With DFT-r2SCAN, we obtain for FeSbSe in P21/c an average volume per atom of 18.0 Å³/atom.
Calculations on Sr2BN2I in R-3m with r2SCAN+rVV10 yield an average volume per atom of 23.0 Å³/atom. In experiments on Sr2BN2I (P21/m), the volume is 23.97 Å³/atom (diffraction).
Calculations on potassium copper aluminum fluoride (K3Cu3AlF12) in R-3m with DFT-r2SCAN yield an average volume per atom of 12.9 Å³/atom.
With DFT-r2SCAN, we obtain for YBa2O3Cl in P4/nmm an average volume per atom of 20.5 Å³/atom.
Calculations on cesium iron chromium sulfide (Cs6FeCrS6) in Cm with DFT-r2SCAN yield an average volume per atom of 35.0 Å³/atom.
With r2SCAN+U, we obtain for lithium iron oxide (LiFeO2) in P41212 an average volume per atom of 11.5 Å³/atom.
With HSEsol, we obtain for AlTlSi2Te6 in P1 an average volume per atom of 32.6 Å³/atom.
With DFT-PBE, we obtain for Si2O3F2 in P321 an average volume per atom of 17.3 Å³/atom.
With r2SCAN+U, we obtain for Rb3FeF5 in P4/mmm an average volume per atom of 18.7 Å³/atom.
With DFT-PBE, we obtain for Heusler AlHfCu2 in Fm-3m an average volume per atom of 15.0 Å³/atom.
Calculations on VTcF6 in R-3 with DFT-HSE06 yield an average volume per atom of 14.8 Å³/atom.
Calculations on barium rhodium bismuth antimonide (BaRh2BiSb) in I4mm with DFT-r2SCAN yield an average volume per atom of 25.7 Å³/atom.